DFT results

- RbKDy₂S₄ in C2/m, (001) biaxial strain, ε = -1%: DFT (PBE) mean atomic volume 26.7 Å³ per atom
- MnNi in Amm2: optB88-vdW maximum site-projected spin moment 2.313 μB
- Mo3S4Se2, sheet, +1% biaxial strain in its plane: SevenNet-0 (machine-learned potential) lowest ω_opt(Γ) (< 0 if imaginary) 72.82 cm⁻¹
- sodium magnesium trifluoride in Pm3̄m: r2SCAN meta-GGA electron band mass 0.56 m_e
- Ni4Sb3S5 in R3: r2SCAN meta-GGA theoretical electronic band gap 0.00 eV
- MnCoNi₂ in Pmmm, ε_[001] = -1%, uniaxial: AM05 net magnetization 0.00 Bohr magnetons per atom
- Mn₃RhN in Pm3̄m: PW91 (remark: doubtful) theoretical electronic band gap 0.00 eV
- BaIn₂Te₄, 2D sheet, same cell size and shape as BaBi₂Te₄: GLLB-SC electron band mass 0.34 m_e
- Ga₇AlP₃As₅ in Cm, (001) biaxial strain, ε = -0.8%: GFN1-xTB (tight binding) strain energy Es 0.997 meV/atom, mean in-plane stress σ∥ (positive = tensile) -0.870 GPa
- tetragonal lanthanum oxide fluoride in P4/nmm: PET-OMAD-S+D3(BJ) (machine-learned potential) incompressibility 113 GPa
- δ-niobium(III) nitride: DFT (PBE) polycrystalline longitudinal sound velocity 7.597 km/s, polycrystalline transverse sound velocity 3.888 km/s, Debye temperature from elastic wave velocities 586.8 K; vs experimental value: Debye temperature = 363 K (calorimetric, heat capacity); NbN (hexagonal epsilon-NbN, P63/mmc): longitudinal speed of sound = 8.77 km/s (ceramic, 300 K, ultrasonic interferometry), transverse speed of sound = 4.91 km/s (ceramic, 300 K, ultrasonic interferometry)
- ordered Sn₀.₆₂₅Ge₀.₃₇₅O in Imm2: rVV10 mean atomic volume 17.4 Å³ per atom
- InGa₂As₃ in Imm2, (010) biaxial strain, ε = -0.5%: MACE-MPA-0 (machine-learned potential) lowest ω_opt(Γ) (< 0 if imaginary) 59.54 cm⁻¹
- KSbSe2 in P2/c: HSE06@PBE theoretical electronic band gap 1.80 eV
- Pb₂SnS₂Te in Immm: DFT (PBEsol) distance from tin to the furthest atom in its first coordination sphere 3.024 Å
- Cu4In3Sn in Pmm2: DFT (PBE) mean atomic volume 18.4 Å³ per atom
- CGeSi₄ in Imm2: GFN1-xTB (tight binding) lowest ω_opt(Γ) (< 0 if imaginary) 104.9 cm⁻¹
- MnFe₂Pd₄Co₅ in Pmm2: DFT (PBEsol) crystal density 10.03 g/cc, mean NN distance 2.512 Å, a-axis length 3.699 Å, unit cell dimension b 3.707 Å, lattice constant c 10.71 Å, average of the 12 shortest interatomic distances from the Co site 2.554 Å
- IrAu in Pm3̄m: DFT-LDA (remark: doubtful) E_f 0.61 eV atom⁻¹
- ZnFe₂S₄ in Fd3̄m: DFT (PBEsol) (remark: doubtful) mean density of states in a window of roughly ±0.4 eV centred on EF 0.786 states/eV per atom, degree of spin polarisation around EF -78.16 %
- sphalerite (zinc(II) sulfide), ε_[111] = +1.5%, uniaxial: MS2 strain energy Es 1.527 meV/atom, uniaxial stress (tension positive) 1.781 GPa
- LaCrGe₃ in P6₃/mmc, spin-unpolarized: DFT (PBE) a-axis length 6.230 Å, lattice constant c 5.639 Å, crystal density 7.162 g/cc, mean NN distance 2.624 Å; vs experimental value: LaCrGe3 (P63/mmc): a = 6.198, c = 5.765 Å (polycrystal, 295 K, powder X-ray diffraction)
- germanium disulphide, 2D sheet: DFT (PBEsol) E_vac − E_CBM 4.16 eV
- Co₆Cu in R3̄m, (0001) biaxial strain, ε = -2%: MEAM (force field) strain energy Es 10.62 meV/atom, mean in-plane stress σ∥ (positive = tensile) -7.917 GPa